Calculated properties

DFT-LDA run on LaCoPtSi2 (lanthanum cobalt platinum silicide) (P4/nmm), AFM stacking of FM (100) layers finished: net spin moment = 0.1 Bohr magnetons per atom
r2SCAN+D3(BJ) run on C2I4O2Pt2 (C2/c), -1.6% biaxial strain in the (010) plane finished: energy difference ΔE with respect to the unstrained lattice = 0.531 meV/atom, average in-plane stress (σ_xx + σ_yy)/2 (tensile > 0) = -0.179 GPa
non-SCC DFTB+LJ (tight binding) run on C24H20Si (P-42_1c), +1% equibiaxial strain in (110), other strain components zero finished: calculated smallest direct gap = 5.221 eV
SCAN+rVV10 run on C42H24N16Te2 (P-1) finished: atomic volume = 12 Å^3/atom
r2SCAN meta-GGA run on Mg2Au3Ag4 intermetallic (C2/m), pressure: 20 GPa finished: maximum first-shell Au–neighbour separation r_max = 2.853 Å, change in cell volume = -12.33 %
DFT (PBEsol) run on MgVO2 (magnesium vanadium oxide) (C2/m) finished: atomic volume = 9 Å^3/atom
SCAN+rVV10 run on wakefieldite (yttrium vanadate), biaxially strained by +2% in the (100) plane finished: m_h* (harmonic average over directions) = 4.325 m_e
WC run on stannite copper iron tin sulphide (remark: not the ground state) finished: net spin moment = 0.5 Bohr magnetons per atom
HSE06 hybrid DFT run on Co6Sn5Al intermetallic (Cmmm), ISPIN = 1 finished: calculated VBM–CBM gap = 0.0 eV
SCAN+rVV10 run on Rh4NiCu intermetallic (P3m1), -1.6% strain applied along the [0001] axis finished: electronic density of states near the Fermi level (within about 0.2 eV) = 1.185 states/eV per atom, spin polarization ratio near the Fermi energy = -2.84 %, largest local magnetic moment (spin contribution) = 0.992 μ_B
rVV10 run on MoBr4 (C2/m), +0.8% uniaxial strain along [001] finished: atomic volume = 28 Å^3/atom
HSE06 hybrid DFT run on TaPd intermetallic (P4/nmm) finished: calculated VBM–CBM gap = 0.0 eV
r2SCAN+rVV10 run on PbMg4S3Se2 (Imm2) finished: calculated smallest direct gap = 2.052 eV
HSE12s run on Ti2Ru7 (Fmmm) finished: calculated VBM–CBM gap = 0.0 eV
GLLB-SC run on rock-salt BaO (Fm-3m), +4.5% shear strain between [001] and [110] (remark: doubtful) finished: CBM effective mass = 0.52 m_e; vs expt.: unstrained BaO (phase not stated): electron mass 0.86 m_e (500 to 700 K, polaron, Hall mobility)
HSEsol run on Nb2MoGe2 (niobium molybdenum germanide) (P4/mbm) finished: elastic stiffness coefficient c33 = 302.4 GPa, elastic stiffness coefficient c44 = 149.5 GPa, Hill-averaged Poisson ratio = 0.271, longitudinal acoustic velocity (polycrystalline average) = 6.460 km/s, polycrystalline transverse sound velocity = 3.623 km/s, elastic-constant Debye temperature T_D = 479.4 K
r2SCAN meta-GGA run on FePdSb (iron palladium antimonide) (P4/nmm), +−+− spin arrangement finished: electronic density of states near the Fermi level (within about 0.4 eV) = 0.733 states/eV per atom, largest local magnetic moment (spin contribution) = 3.021 μ_B
B3LYP run on KRbNaHoF6 (P4/nmm) finished: largest local magnetic moment (spin contribution) = 3.916 μ_B
AM05 run on melilite-type Sr2MnGe2OS6, ISPIN = 1 (remark: doubtful: it includes the strain energy of another functional's geometry) finished: energy relative to the FM-initialized state = 1725 meV per Mn atom
r2SCAN+D3(BJ) run on 2H-niobium(IV) selenide, uniaxially strained by +4.5% along [1-100], zero transverse strain finished: calculated VBM–CBM gap = 0.0 eV; vs expt.: unstrained NbSe2 (2H, P63/mmc): band gap 0 eV (a metal, no gap)
HSE06+D3(BJ) run on C20H10N2 (P-1), pressure: 3 GPa finished: atomic volume = 9 Å^3/atom; vs expt.: C20H10N2 (P-1) at ambient pressure: volume 10.24 Å³/atom (100 K, diffraction)
DFT (PBEsol) run on Ag3Co3Al intermetallic (R3m) finished: net spin moment = 0.5 Bohr magnetons per atom
rVV10 run on ZnNb2Se6 (zinc niobium selenide) (C2/m) finished: E_form = -0.6 eV atom⁻¹
AM05 run on Sr3Rh7Cu2 intermetallic (R-3m) finished: electronic density of states near the Fermi level (within about 0.4 eV) = 1.239 states/eV per atom
BLYP run on NiPt2PdSi4 (Pm) finished: electronic density of states near the Fermi level (within about 0.2 eV) = 0.294 states/eV per atom
SevenNet-0 (machine-learned potential) run on Sb4N6Se (Pnnm) finished: E_form = 0.8 eV atom⁻¹
DFT (PBEsol) run on Ta4Fe5Ge (P4/mmm) finished: electronic density of states near the Fermi level (within about 0.2 eV) = 0.685 states/eV per atom, spin polarization ratio near the Fermi energy = 66.69 %, largest local magnetic moment (spin contribution) = 1.142 μ_B
DFT (PBEsol) run on Mn4GaPb3 (R3) finished: E_form = 0.4 eV atom⁻¹
evGW0@r2SCAN run on Ca2HgO3 (calcium mercury oxide) (P-3m1) finished: calculated smallest direct gap = 3.036 eV
mBJ run on ordered MgGa0.5Al1.5O4 (R3m), biaxially strained by -2.4% in the (10-10) plane finished: calculated VBM–CBM gap = 6.1 eV
MN15-L run on copper aluminum selenide (CuAlSe2) (P6_3/mmc) finished: calculated smallest direct gap = 1.711 eV; vs expt.: CuAlSe2 (chalcopyrite, I-42d): band gap 2.7 eV (298 K)
EAM (force field) run on Ta3Pt3Cu4 (P3m1) finished: softest optical mode frequency at q = 0 (negative if unstable) = 16.08 cm^-1